PBEsol predicts that SnHf2SiO8 [Pm] has a calculated band gap of 2.7 eV. Measurements on unstrained SrHfO3 (cubic perovskite, Pm-3m) find a band gap of 6.1 eV. GW (G₀W₀@LDA) gives SrHfO3 [Pm-3m] (on the lattice of SrTiO3) a calculated band gap of 6.0 eV. HSE06@PBE gives Mg3Cd3Zn2O8 [Pmm2] a calculated band gap of 2.3 eV. GLLB-SC gives half-Heusler PtTiGe a calculated band gap of 1.5 eV. As measured, Li2O (Fm-3m) has a band gap of 8.0 eV (single crystal). HSE06 predicts that Li2O [Pn-3m] has a calculated band gap of 4.2 eV. LDA predicts that Ge2ScGaTe5 [P3m1] (at 3 GPa) has a calculated band gap of 0.0 eV. HSE06@PBE gives Mg4S2SeTe [P3m1] (-4.5% biaxial strain in the (0001) plane) a calculated band gap of 1.6 eV. HSE06@PBE predicts that Al4Ga2PAs5 [P3m1, trigonal] (+3.6% [0001]/[1-100] shear strain) has a calculated band gap of 1.8 eV. WC gives Hf3Na2Cl8 [R3m, rhombohedral] ((11-20) plane strained biaxially by +4.5%) a calculated band gap of 0.2 eV. PBEsol gives GaCuAsBr [I212121, orthorhombic] (+1.12% [100]/[010] shear strain) a calculated band gap of 0.0 eV. HSE06@PBE predicts that Hf3GeO8 [Cmmm, orthorhombic] (at p = 9 GPa) has a calculated band gap of 3.0 eV. HSE06@PBE gives GeSi3C4 [P3m1, trigonal] ((0001) plane strained biaxially by -0.75%) a calculated band gap of 2.9 eV. PBE gives NbTaLiKO6 [R3, rhombohedral] a calculated band gap of 2.7 eV. GW (G₀W₀@PBE) predicts that AlScIn2N4 [P3m1, trigonal] (lattice fixed to that of In2GaAlN4) has a calculated band gap of 1.6 eV. LDA predicts that Sn3SiS8 [Immm, orthorhombic] has a calculated band gap of 0.0 eV. When Ga2AlN3 (alloy, P63mc) is measured, the band gap is 4.09 eV (film, photoluminescence peak). HSE06 gives Ga2AlN3 [Imm2, orthorhombic] a calculated band gap of 3.8 eV. Measurements on Si0.5Ge0.5 (alloy, amorphous) find an optical gap of 1.45 eV (film, hydrogenated a-Si,Ge:H, about 50 at.% Ge, glow discharge, Tauc plot). HSE06 predicts that SiGe [P-3m1, trigonal] ((0001) plane strained biaxially by -1.2%) has a calculated band gap of 0.7 eV. LAK gives NbTaN2 [P2/m, monoclinic] (at p = 12 GPa) a calculated band gap of 0.0 eV. Measurements on unstrained Sc2O3 (Ia-3) find a band gap of 6.0 eV (approximate). HSE03 gives Sc2O3 [R-3c, rhombohedral] (-3% [1-100] uniaxial strain) a calculated band gap of 5.7 eV. Measurements on unstrained FeSi (B20, P213) find a band gap of 0.06 eV (approximate value). HSE03 predicts that epsilon-FeSi [P213] (+0.8% uniaxial strain along [111]) (remark: doubtful: the step to a band edge, which was taken from another method's bands, may not hold here) has a calculated band gap of 1.2 eV. PBE0 gives Sn2HfBa3O9 [P4/mmm, tetragonal] a calculated band gap of 3.4 eV. PBEsol gives an ultrathin sheet of CdSnTe2 (lattice fixed to that of SnGeTe2) a calculated band gap of 0.0 eV. LAK predicts that B2 IrLu has a calculated band gap of 0.0 eV. PBEsol predicts that Ta3SeI7 [P63mc] (at 2 GPa) has a calculated band gap of 0.5 eV.